Calculated properties

[r2SCAN] Sn2Ir2Sm (No. 139): transverse sound velocity vt of the polycrystalline aggregate = 2.095 km s⁻¹, Debye temperature (elastic) = 249.0 K
[BLYP] CuCo2Hf (No. 123): E_form = -0.21 eV per atom
[rMS-RPBEl] Sn8AuAgIr2 (No. 139), [001], [100] shear strain component = +2.25%: DOS near EF (about ±0.4 eV) = 0.413 states/eV per atom
[r²SCAN+SOC] NiO (nickel oxide) (No. 166), -2.25% strain applied along the [11-20] axis: maximum local spin moment = 1.542 Bohr magnetons, max. abs. orbital moment on a single atom = 0.078 Bohr magnetons; vs experiment: unstrained NiO (NaCl type, rhombohedrally distorted, R-3m): ordered moment = 1.8 μB (for Ni)
[r2SCAN] NiSbO2 (C2221), +3% uniaxial strain along [100], other dimensions held: min. optical phonon freq. at Γ (imag. as negative) = -40.00 1/cm
[PBEsol] W3Ti (Pm-3n): DOS near EF (about ±0.2 eV) = 1.042 states/eV per atom
[HSE06] TiBaN2 (No. 129) (remark: without LO-TO splitting): top zone-centre optical mode = 829 1/cm
[LDA] Sc2S (I4/mmm): volume = 16.2 Å3/atom
[PBEsol] PdPtAgTa (No. 119): Debye temperature (elastic) = 283.1 K
[PBEsol] ordered Mg0.75Zn0.25Se (No. 215): harmonic average of the effective mass of holes over crystal directions = 0.415 m_e, Hill shear modulus = 17.07 GPa, VRH-averaged elastic modulus E = 46.12 GPa, frequency of the highest optical mode at Γ in the computed cell = 305.0 1/cm, energy relative to the composition-weighted average of ZnSe and MgSe in their F-43m forms = 11.88 meV atom⁻¹, Poisson's ratio (Voigt–Reuss–Hill average) = 0.351
[PBEsol] ordered In0.75Al0.25N (No. 215): volume = 14.1 Å3/atom
[PBEsol+DMFT] Nb3CO2 (No. 38): maximum PM-phase persistent d-shell moment = 0.061 Bohr magnetons, largest instantaneous d-shell magnetic moment = 1.640 Bohr magnetons, quasiparticle mass enhancement = 1.101
[rVV10] GaSeBr (No. 11): bulk modulus K = 18 GPa
[r²SCAN+rVV10] Ag2WS4 (silver tungsten sulfide) (No. 121), +2% strain applied along the [100] axis: volume = 24.1 Å3/atom
[HSE06] Pd2ScY (No. 225), at the lattice parameters of YScCu2 (remark: without LO-TO splitting): top zone-centre optical mode = 214 1/cm
[r2SCAN] Al2Mo (No. 10), at the lattice parameters of TiAl2: mean nearest-neighbor separation = 2.658 Å, mean Mo-site bond distance (CN = 12) = 2.830 Å
[PBEsol] TaNiCuSi2 (I-4m2): volume = 12.9 Å3/atom
[vdW-DF-C09] CrVO4-type gallium phosphate: calculated minimum direct energy gap = 3.078 eV; vs experiment: GaPO4 (P3121): band gap = 7.1 eV
[PET-MAD-S 1.6 (machine-learned potential)] GaK4Br5 (No. 79), biaxially strained by +3% in the (001) plane, cell otherwise fixed: strain energy = 6.923 meV atom⁻¹, average in-plane stress (σxx + σyy)/2 (tensile > 0) = 0.950 GPa
[LDA] ordered Ga0.5Al0.5Se (No. 187): electron effective mass m* = 0.56 m_e
[r2SCAN] AuRb2I (No. 166): min. optical phonon freq. at Γ (imag. as negative) = 43.30 1/cm
[r2SCAN] Pd (R-3m): bulk modulus K = 185 GPa; vs experiment: Pd (Fm-3m): bulk modulus = 180.8 GPa (300 K)
[PBEsol] Mn2LaGe2N (No. 65), biaxially strained by +2% in the (001) plane, cell otherwise fixed: total magnetic moment per atom = 0.00 μB/atom
[CHGNet 0.3.0 (machine-learned potential)] ordered Si0.5Ge0.5 (No. 51): energy relative to zinc blende = 6.05 meV atom⁻¹